{"compound": "BaAgP", "space_group": "P63/mmc", "method": "MACE-MPA-0 (machine-learned potential)", "average volume per atom [Å^3/atom]": 26.3, "experiment": "volume 25.76 Å³/atom (diffraction)"}
{"compound": "CaRuO3", "space_group": "Cmcm", "method": "r²SCAN", "elastic-constant Debye temperature TD [K]": 599.1, "experiment": "Debye temperature 607 K (polycrystal, calorimetric, low-temperature heat capacity)"}
{"compound": "Zn2SnSiN4", "space_group": "I-4", "system": "-2% biaxial strain in the (001) plane", "method": "r2SCAN+D3(BJ)", "remark": "without LO-TO splitting", "maximum zone-center phonon frequency (no LO-TO splitting) [cm⁻¹]": 822}
{"compound": "Sr2AuO4", "space_group": "I4/mmm, tetragonal", "method": "GGA-PBEsol", "B0 [GPa]": 122}
{"compound": "KBa2InBr6", "space_group": "R3", "method": "HSE", "average volume per atom [Å^3/atom]": 43.5}
{"compound": "Cu2SnTe3", "space_group": "Imm2, orthorhombic", "system": "+2% biaxial strain in the (010) plane", "method": "r²SCAN", "calculated energy gap [eV]": 0.00}
{"compound": "Cs2RbAlF6", "space_group": "Fm-3m", "method": "SCAN+rVV10", "calculated minimum direct band gap [eV]": 7.744}
{"compound": "Sr4Te3", "space_group": "R-3m", "system": "at 1.5 GPa", "method": "HSE", "average volume per atom [Å^3/atom]": 39.2}